- germanium(IV) oxide in I2₁3, No. 199: DFT (PBE) E_form -1.5 eV per atom; vs expt.: GeO2 (phase not stated): formation enthalpy = -580 kJ/mol (298 K)
- KLi₂FeO₄ in I4̄2m, No. 121: DFT (PBE) calculated density 2.79 g cm⁻³, energy of cohesion 4.25 eV per atom
- Sc₂NiGa₈ in P4/mmm, No. 123: r2SCAN meta-GGA mean atomic volume 16 Å^3/atom
- Sr2CrN3 in P-1: DFT (PBE) E_form -0.9 eV per atom
- Th₂Te in P4/nmm, No. 129: r2SCAN+rVV10 bulk modulus 81 GPa
- Rb2PdH4 in P42/mnm: r2SCAN meta-GGA calculated density 3.17 g cm⁻³, energy above the convex hull of competing phases -43 meV atom⁻¹, energy of cohesion 2.48 eV per atom
- WMoF6 in P2/c: r2SCAN meta-GGA mean atomic volume 14 Å^3/atom
- NaTlSi₂O₄(OH)₄ in P1, No. 1: r2SCAN+rVV10 E_form -1.8 eV per atom
- Cs3SbS4 in R3c: r2SCAN meta-GGA E_form -1.1 eV per atom
- CsZnN in Cmcm, No. 63: r2SCAN meta-GGA mean atomic volume 30 Å^3/atom
- LaIrO₃ in Cmcm, No. 63: r2SCAN meta-GGA E_form -2.2 eV per atom
- MgNi4In in F-43m: DFT (PBE) mean atomic volume 14 Å^3/atom
- scandium orthoniobate in P2₁/c, No. 14: r2SCAN meta-GGA magnetic moment 0.0 Bohr magnetons per atom
- ordered Hg₀.₈Cd₀.₂O in C2, No. 5: HSE06+D3 theoretical minimum direct energy gap 1.70 eV, calculated density 11.06 g cm⁻³
- RbLi₂F₃ in Pnma, No. 62: r2SCAN meta-GGA ε_elec from r2SCAN 1.95
- silver bismuth tungstate in I4̄, No. 82: DD-r2SCANH with spin-orbit coupling DD-r²SCANH Eg(min. direct) − Eg(fundamental) 0.10 eV
- K2WCl4 in P4/mmm: r2SCAN+U magnetic moment 0.0 Bohr magnetons per atom
- GdHO in F-43m: r2SCAN meta-GGA mean atomic volume 13 Å^3/atom
- lutetium(III) phosphate in P4/nbm, No. 125: HSE06 hybrid DFT theoretical band-gap energy 6.4 eV; vs expt.: LuPO4 (I41/amd): band gap = 8.27 eV (approximate value)
- W2CoIr4Ga in P4/mmm: r2SCAN meta-GGA E_form -0.3 eV per atom
- double perovskite La₂CoPtO₆: r2SCAN+U calculated density 8.25 g cm⁻³, energy above the convex hull of competing phases -37 meV atom⁻¹
- K₄PbO₄ in P1̄, No. 2: r2SCAN meta-GGA mean atomic volume 21 Å^3/atom; vs expt.: volume = 20.79 Å³/atom (diffraction)
- KBaRe₂O₆ in Fm3̄m, No. 225: r2SCAN meta-GGA calculated density 8.57 g cm⁻³, energy of cohesion 5.59 eV per atom, density of states at the Fermi energy 0.378 per eV per atom
- HgPtSe₃ in P3̄1c, No. 163: HSE06 hybrid DFT theoretical minimum direct energy gap 1.54 eV